Calculated properties

| formula | symmetry | case | functional | theoretical E_gap [eV] | experiment |
|---|---|---|---|---|---|
| AgAuTe4 | P2/c | - | HSE | 0.00 | band gap 0 eV (metallic, no gap) |
| CdGeN2 | I-42d, tetragonal | - | HSE | 2.02 | - |
| PdNa2S2 | Cmc21, orthorhombic | - | HSE | 2.04 | - |
| CsSb2S4 | P-1, triclinic | - | HSE | 2.14 | band gap 2.05 eV (experimental gap quoted from McCarthy and Kanatzidis) |
| BiSb3Te3 | R3m | - | r2SCAN+rVV10 | 0.00 | - |
| MoBe35Se36 | Cm, monoclinic | - | HSE | 1.55 | - |
| FeNaAs2O7 | P21/c, monoclinic | - | HSE | 4.08 | - |
| K3Ag(ClO4)4 | Pm | no spin | HSE | 5.80 | - |
| Ir5Fe | Cmmm, orthorhombic | - | r²SCAN | 0.00 | - |
| Ba7SnW8N24 | P1 | - | HSE | 2.25 | - |
| alpha-quartz SiO2 | - | - | DD-r2SCANH | 10.52 | band gap 8.9 eV (hexagonal, direct) |
| PdTh2 | I4/mcm, tetragonal | - | r2SCAN+rVV10 | 0.00 | band gap 0 eV (C16, a metal, no gap) |